formula	symmetry	case	functional	remark	result	experiment
NbWS2Se2	P-6m2	+1% biaxial strain in the (0001) plane	RPBE	-	N(E) within ~0.2 eV of EF 0.506 states/eV per atom	-
Co3RuSi8	R-3m, No. 166	uniaxial strain ε = -1.2% along [1-100]	DFT-PBE	-	volume per atom 13.3 A^3/atom	-
α-BeO	-	(10-10) in-plane biaxial strain of +2.4%, no out-of-plane cell relaxation	MACE-MPA-0 (machine-learned potential)	without LO-TO splitting	highest phonon wavenumber at q = 0 (without LO–TO splitting) 834 cm^-1	unstrained BeO (bromellite, P63mc): highest zone-centre phonon = 1097 cm⁻¹ (Raman)
NbP	I41md	+3% uniaxial strain along [001], other dimensions held	PET-MAD-S 1.6 (machine-learned potential)	without LO-TO splitting	highest phonon wavenumber at q = 0 (without LO–TO splitting) 344 cm^-1	unstrained NbP (I41md): highest zone-centre phonon = 391 cm⁻¹ (single crystal, Raman at room temperature)
Ge7Sn	Pmm2, No. 25	(001) in-plane biaxial strain of +1.6%, no out-of-plane cell relaxation	PET-OMat-S (machine-learned potential)	-	E_strain 4.986 meV atom⁻¹; mean in-plane normal stress in the tension-positive convention 1.920 GPa	-
BiO3Ru	R3c, No. 161	-	DFT-PBE	-	volume per atom 12.3 A^3/atom	-
Th2P2SeS	P21/m	at 2 GPa	DFT-r2SCAN	-	maximum first-shell P–neighbour separation r_max 3.198 Å; volumetric change -2.014 %	-
AlAs4Ga4P	Cm, No. 8	-	PET-OMat-S+D3(BJ) (machine-learned potential)	without LO-TO splitting	highest phonon wavenumber at q = 0 (without LO–TO splitting) 369 cm^-1	-
GaBP2	P-4m2	on the lattice of InBP2	DFT-HSE06	-	calculated Eg (direct) 1.812 eV	-
MoN7W6	Cm, No. 8	uniaxial strain ε = +1% along [010]	DFT-PBE	-	N(E) within ~0.4 eV of EF 0.533 states/eV per atom; E_strain 1.643 meV atom⁻¹; σ_uniaxial (tensile > 0) 5.072 GPa	-
Hf2S4Se2Zr	-	freestanding sheet, uniaxial strain εxx = +3.2%, x ∥ shortest lattice vector	DFT-PBEsol	-	VBM depth below vacuum 6.08 eV	-
As3In5P2	R3m, No. 160	-	PET-OMAD-S (machine-learned potential)	-	softest optical mode frequency at q = 0 (negative if unstable) 32.01 cm^-1	-